Formula & Symmetry & System & Theory & Work function Φ [eV] & expt. \\
\hline
alpha-titanium(0001) & P6$_{3}$/mmc & film thickness 4.6 Å & r2SCAN & 4.34 & work function = 4.45 eV ((0001) face) \\